First-principles data

As measured, FeF3 (R-3c) has a volume of 12.98 Å³/atom (diffraction). We ran r2SCAN+U on FeF₃ (P2₁/m) and found that its volume is 13.8 Å³/atom.
We ran r2SCAN on BaB5O7N (P21) and found that its formation energy is -2.53 eV/atom.
We ran r2SCAN on V₂PtSnSb₂ (Cmcm) and found that its bulk modulus is 97 GPa.
When ZrS3 (P21/m) is measured, the smallest direct gap is 2.57 eV (ZrSe3 type, single crystal, E perpendicular to b, optical absorption). When ZrS₃ (P2₁/m) is calculated with HSE06, the theoretical least direct gap is 2.06 eV.
We ran r2SCAN on YIn₃O₃ (I4₁32) and found that its magnetic moment is 0.00 μB/atom.
We ran r2SCAN on Sr₂LaSi (P2₁/c) and found that its density is 3.48 g/cm³, its energy above competing phases is 21 meV/atom, its cohesive energy is 3.45 eV/atom and its states at Fermi level is 0.47 per eV per atom.
When the KBaHgSb(101) surface (P4/nmm) is calculated with r2SCAN, the ionization potential is 2.96 eV.
When TiRuS3 (Pm) is calculated with r2SCAN+rVV10, the density is 4.92 g/cm³, the energy above competing phases is 21 meV/atom and the cohesive energy is 5.31 eV/atom.
When Sr2AlAsO6 (Fm-3m) is calculated with r2SCAN, the formation energy is -2.69 eV/atom.
We ran HSE06 on Li₃MnSiO₄(O₂) (P2₁/m) and found that its magnetic moment is 0.00 μB/atom.
Experiment gives TiN0.8 (alloy, Fm-3m) a Young's modulus of 408 GPa (film, 298 K, approximate composition, 5 um magnetron-sputtered coating on steel, nanoindentation). When Ti₅N₄ (I4/m) (without spin polarization) is calculated with r2SCAN, the shear modulus is 141 GPa and the Young's modulus is 353 GPa.
As measured, GeS (orthorhombic, Pnma) has a formation enthalpy of -69 kJ/mol. When GeS (P6₃mc) is calculated with r2SCAN, the formation energy is -0.20 eV/atom.
When PbAu₂O₄ (P2₁/m) (without spin polarization) is calculated with r2SCAN+rVV10, the theoretical band gap is 1.10 eV.
We ran r2SCAN on the Ti₃N(101̄0) surface (P6₃22) and found that its surface energy is 2.39 J/m2.
We ran r2SCAN on Nb2HgZn2Al2Si2 (Amm2) and found that its formation energy is -0.28 eV/atom.
We ran HSE06 on SrCaCoN₂ (C2/m) and found that its theoretical least direct gap is 1.99 eV.